DFT results

Formula & Symmetry & Theory & Result & measured \\
\hline
Ag4IBr4Cl & Cm & r2SCAN & calculated least direct gap 1.27 eV & - \\
Ca3Ge3Lu2O12 & Ia-3d, No. 230 & HSE06 & calculated least direct gap 5.16 eV & - \\
CuPt-type As2GaIn & - & r2SCAN+rVV10 & calculated least direct gap 0.16 eV & Ga0.5In0.5As (alloy, F-43m): band gap = 0.75 eV \\
RbHIBr & Ima2 & HSE06 & calculated least direct gap 4.92 eV & - \\
AlH3Li4O2 & R-3m, No. 166 & HSE06 & calculated least direct gap 4.71 eV & - \\
gallium antimonide & - & HSE06 & calculated least direct gap 0.74 eV; density 5.49 g/cm³; energy above competing phases -251 meV/atom & band gap = 0.75 eV (zincblende, 300 K, direct), density = 5.61 g/cm³ (300 K) \\
CsO2Y & P6_3mc, No. 186 & r2SCAN & calculated least direct gap 3.61 eV & - \\
ClMoNa3O4 & P-43m, No. 215 & r2SCAN & calculated least direct gap 4.99 eV & - \\
GePSbZn & Cc, No. 9 & HSE06 & calculated least direct gap 1.35 eV; calculated band gap with spin-orbit coupling 1.11 eV & - \\
Al2Ca3N4 & P2_1/c, No. 14 & HSE06 & calculated least direct gap 3.50 eV & - \\
MgO4Te & I4_1md, No. 109 & r2SCAN & calculated least direct gap 0.72 eV & - \\
ilmenite-type MgGeO3 & R-3 & HSE06 & calculated least direct gap 6.14 eV & MgGeO3 (Pbca): optical gap = 5.68 eV (polycrystal, 295 K, diffuse reflectance) \\